{"compound": "Ti4Rh7Ge6", "space_group": "Im-3m", "method": "r2SCAN", "absorption cross section per particle volume (C_abs/V) for a small sphere immersed in water, 400 to 700 nm [μm²/μm³]": 8.8, "absorption cross section per particle volume (C_abs/V) for a small sphere immersed in water, 700 to 1350 nm [μm²/μm³]": 2.9}
{"compound": "La₂EuS₄", "space_group": "#122", "method": "r2SCAN", "electric field gradient Vzz at La [×10²¹ V/m²]": 6.92, "electric field gradient asymmetry η at the lanthanum nucleus": 0.36, "La quadrupolar coupling magnitude [MHz]": 34.5, "position of the highest-frequency peak in the lanthanum NQR spectrum [MHz]": 7.29, "electric field gradient Vzz at Eu [×10²¹ V/m²]": 6.48, "electric field gradient asymmetry η at the europium nucleus": 0.00}
{"compound": "CaRuPd₂Ga₄", "space_group": "#166", "method": "r2SCAN", "mean atomic volume [Å³ per atom]": 17.4}
{"compound": "LiIrCl₆", "space_group": "#5", "method": "r2SCAN+rVV10", "mean atomic volume [Å³ per atom]": 22.1}
{"compound": "Hf₂TiRh", "space_group": "#123", "method": "r2SCAN", "Fermi-level density of states g(EF) in the presence of SOC [per eV per atom]": 0.44, "cohesive energy with SOC [eV atom⁻¹]": 5.97}
{"compound": "Ag3FeBr2F6", "space_group": "C2", "method": "r2SCAN+U", "saturation magnetic polarisation Js [T]": 0.17, "DOS spin polarization at EF [%]": 99}
{"compound": "RbGd(SO₄)₂·H₂O", "space_group": "#14", "method": "r2SCAN", "mean atomic volume [Å³ per atom]": 13.1, "observed": "volume 13.02 Å³/atom (diffraction)"}
{"compound": "TaRhIrGa", "space_group": "I-4m2", "method": "r2SCAN", "number of electrons in occupied 4s states per Ga atom": 1.1, "occupied Ga 4s band center relative to the Fermi level [eV]": -8.23, "number of electrons in occupied 4p states per Ga atom": 2.4, "occupied Ga 4p band center relative to the Fermi level [eV]": -4.58}
{"compound": "C₁₆H₁₂K₂O₆", "space_group": "#14", "method": "r2SCAN+rVV10", "mean Bader effective charge QB of K [e]": 0.88, "mean Bader effective charge QB of H [e]": 0.05, "mean Bader effective charge QB of C [e]": 0.32, "mean Bader effective charge QB of O [e]": -1.26}
{"compound": "CaY₂In₉", "space_group": "#123", "method": "r2SCAN", "mean atomic volume [Å³ per atom]": 24.9}
{"compound": "Ta₃Ir₅", "space_group": "#65", "method": "r2SCAN", "shear modulus [GPa]": 151, "Young's modulus E [GPa]": 391, "Poisson ratio": 0.29, "ρ [g/cc]": 20.2, "incompressibility K [GPa]": 310, "universal anisotropy": 0.36}
{"compound": "Cs2HBO2", "space_group": "Cmc21", "method": "r2SCAN", "mean atomic volume [Å³ per atom]": 20.2}
{"compound": "VO(PO₄)", "space_group": "#12", "method": "r2SCAN+rVV10", "formation energy from the elements [eV atom⁻¹]": -2.45, "observed": "VO(PO4) (phase not stated): formation enthalpy -1658.5 kJ/mol (298 K)"}
{"compound": "HfPd₇", "space_group": "#139", "method": "r2SCAN", "DOS at EF [per eV per atom]": 0.73}
{"compound": "BaNiSn", "space_group": "#62", "method": "r2SCAN", "reflectivity at 450 nm [%]": 36, "reflectivity at 550 nm [%]": 40, "reflectivity at 633 nm [%]": 42, "reflectivity at 650 nm [%]": 42}
{"compound": "Ir4GaAl3", "space_group": "P4/mmm", "method": "r2SCAN", "number of electrons in occupied 3p states per Al atom": 2.1, "occupied Al 3p band center relative to the Fermi level [eV]": -5.82}
{"compound": "Ra₂MoF₈", "space_group": "#12", "method": "r2SCAN+U", "electron DOS effective mass [m_e]": 25, "effective conduction band density of states (300 K) [cm⁻³]": 3.2e+21, "spacing of the two lowest conduction bands in the spin channel of the CBM [eV]": 2.86, "energy distance to the bottom of the conduction band of opposite spin [eV]": 1.13, "hole effective mass mp* [m_e]": 21, "DOS effective mass m*_DOS (holes) [m_e]": 12}
{"compound": "C14H18Cl2N2O2Ti", "space_group": "Cc", "method": "r2SCAN+rVV10", "electric field gradient Vzz at Ti [×10²¹ V/m²]": -6.74, "electric field gradient asymmetry η at the titanium nucleus": 0.83, "Ti quadrupolar coupling magnitude [MHz]": 40.3, "position of the highest-frequency peak in the titanium NQR spectrum [MHz]": 8.00}
{"compound": "CrAl7", "space_group": "Fm-3m", "method": "r2SCAN", "mean atomic volume [Å³ per atom]": 15.6}
{"compound": "C₁₀H₈FNO₄", "space_group": "#2", "method": "r2SCAN + spin-orbit coupling", "valence-band spin splitting [meV]": 0.00, "k-linear spin-splitting coefficient of the valence band [eV Å]": 0.00, "energy separation of the spin-split conduction bands [meV]": 0.00, "spin-splitting strength α in the conduction band [eV Å]": 0.00}
{"compound": "AgBi", "space_group": "#194", "method": "r2SCAN+rVV10", "DOS at EF [per eV per atom]": 0.42}
{"compound": "Ti₂PdPtCu₂Ga₂", "space_group": "#115", "method": "r2SCAN", "ρ [g/cc]": 9.68}
{"compound": "Zn₄Ta₂O₉", "space_group": "#165", "method": "HSE06", "calculated band gap [eV]": 4.77}
{"compound": "Sr₅P₉", "space_group": "#43", "method": "r2SCAN", "mean Bader effective charge QB of Sr [e]": 1.45, "mean Bader effective charge QB of P [e]": -0.81}